First-principles data

Crystal  Symmetry  System  Theory  Remark  Result  experiment
WMoC2  P-3m1  (10-10) surface, 10.1 Å film  DFT (PBE)  -  work function 4.57 eV  -
In<sub>2</sub>GaPAs<sub>2</sub>  #44  -  DFT (PBEsol)  without LO-TO splitting  highest zone-center phonon 315 cm⁻¹  -
Hg<sub>3</sub>Li(0001) slab  #194  film thickness 9.6 Å  SevenNet-0 (machine-learned potential)  -  surface energy 0.16 J/m²  -
lutetium monotelluride (LuTe)  #194  iodine substitutional on tellurium, with 25% iodine  DFT (PBEsol)  -  density of states within about 0.4 eV of the Fermi level 0.616 states/eV per atom  -
HfMoP2  Imm2  (010) surface, 6.8 Å film  PET-OMat-S (machine-learned potential)  -  surface energy 1.85 J/m²  -
SnO2  P3221  (0001) surface, 10.6 Å film  PBE+D3  doubtful: it includes the strain energy of another functional's geometry  surface energy 0.59 J/m²  -
MoCo  #123  -  AM05  doubtful  density of states within about 0.2 eV of the Fermi level 0.636 states/eV per atom  -
hexagonal molybdenum phosphide  -  -  DFT (PBE)  -  density of states within about 0.2 eV of the Fermi level 0.391 states/eV per atom; mean Fermi velocity 6.207 10⁵ m/s  -
rhombohedral Bi  R-3m  (11-20) surface, 11.5 Å film  DFT (PBE)  -  work function 4.23 eV  Bi (R-3m): work function = 4.22 eV (relatively uncertain value, photoemission)
RbInS<sub>2</sub>  #122  -  DFT (PBEsol)  -  volume 29.6 Å³ per atom  RbInS2 (C2/c): volume = 29.33 Å³/atom (diffraction)
CdInGaS<sub>4</sub>  #40  -  PBE0  doubtful: it includes the strain energy of another functional's geometry  energy of mixing from CdIn2S4 and CdGa2S4 in the Ama2 structure -24.36 meV/atom  -
YIn<sub>2</sub>Ga<sub>9</sub>N<sub>12</sub>  #1  -  PET-OMat-S (machine-learned potential)  -  bulk modulus 146 GPa  -
WMoS<sub>3</sub>Se  #156  arsenic substitutional on selenium, 1 out of 4  PBE+D3(BJ)  -  lattice constant a 3.188 Å; lattice constant c 12.13 Å; mean distance from the doped site to its 3 nearest neighbours 2.544 Å; change in volume per atom -0.745 %  -
Na4Ag4SeSTe2  I4mm  -  DFT (PBEsol)  -  density 5.468 g/cm³; mean distance to the nearest neighbour 2.830 Å; lattice constant a 6.098 Å; lattice constant c 14.53 Å; mean distance from Se to its 9 nearest neighbours 2.938 Å; mean distance from S to its 9 nearest neighbours 2.899 Å  -
AlGaN<sub>2</sub>(100) slab  #29  film thickness 13.7 Å  DFT (PBE)  -  electron affinity 3.55 eV  -
Ti<sub>5</sub>CN<sub>4</sub>  #12  neutral titanium vacancy (next to 6 N), 30-atom simulation cell  WC  -  density of states within about 0.4 eV of the Fermi level 0.299 states/eV per atom  -
Rh2O3(II)-type indium oxide(100) slab  -  film thickness 8.0 Å  vdW-DF-C09  -  electron affinity 4.70 eV  In2O3 (Ia-3): electron affinity = 4.5 eV
CdNiO<sub>2</sub>(11-20) slab  #156  film thickness 8.1 Å  DFT (PBE)  -  work function 4.13 eV  -
LaYO3  P3m1  (11-20) surface, 3.8 Å film  HSE06@PBE  -  calculated smallest direct gap 4.577 eV  -
indium (In)  #64  (001)-oriented surface, film thickness 5.1 Å  PBE+D3(BJ)  -  work function 4.01 eV  In (phase not stated): work function = 4.12 eV (polycrystal or average over low-index faces)
SnSiS<sub>2</sub>Se<sub>2</sub>  #6  atomically thin sheet, thickness 1 layer  PET-OMat-S+D3(BJ) (machine-learned potential)  -  formation energy -0.35 eV per atom  -
NbPt2  Immm  (001) surface, 16.9 Å film  DFT (PBEsol)  -  mean distance to the nearest neighbour 2.772 Å; distance between the film's outermost nuclei 15.34 Å; shortest distance between two atoms 2.760 Å  -
MgZnSi<sub>2</sub>N<sub>4</sub>  #7  neutral silicon vacancy (site 1 of 2), 32-atom simulation cell  HSE06 hybrid DFT  -  calculated widest gap near the Fermi level 2.313 eV; calculated gap between filled and empty levels 0.983 eV; net spin moment of the cell 4 μB; largest spin moment on one atom 0.561 μB  -
RhCo  P-6m2  (11-20) surface, 7.9 Å film  DFT (PBEsol)  -  surface energy 2.75 J/m²  -
α-silicon nitride  -  -  r2SCAN meta-GGA  doubtful: it includes the strain energy of another functional's geometry  formation energy -1.32 eV per atom  formation enthalpy = -850.9 kJ/mol (α)
tetradymite-type Sb2SeTe2  R-3m  sheet, 2 layers  PBE+D3(BJ)  -  electron affinity 4.31 eV  -
TaWN<sub>2</sub>(11-20) slab  #187  film thickness 4.3 Å  DFT (PBE)  -  work function 3.69 eV  -
In<sub>2</sub>AlNAs<sub>2</sub>(100) slab  #44  film thickness 5.8 Å  SevenNet-0 (machine-learned potential)  -  surface energy 0.44 J/m²  -
thallium hexafluorosilicate (Tl<sub>2</sub>SiF<sub>6</sub>)  #225  neutral fluorine vacancy, 36-atom simulation cell  DFT (PBEsol)  -  net spin moment of the cell 1 μB; largest spin moment on one atom 0.052 μB  -
CdZn<sub>3</sub>S<sub>3</sub>Se  #156  magnesium substitutional on zinc (next to 4 S), +3% biaxial strain in the (0001) plane (indexed on the ordered cell), 1 in 12  DFT (PBE)  -  substitution energy -1.34 eV  -
Ge13Si3  Cm  neutral Si vacancy (site 3 of 3), 32-atom cell, Ge-rich  r2SCAN meta-GGA  doubtful: it includes the strain energy of another functional's geometry  formation energy 3.00 eV  -
Sr2GaTaO6  I4/m  (100) surface, 5.5 Å film  r2SCAN meta-GGA  -  surface energy 1.15 J/m²  -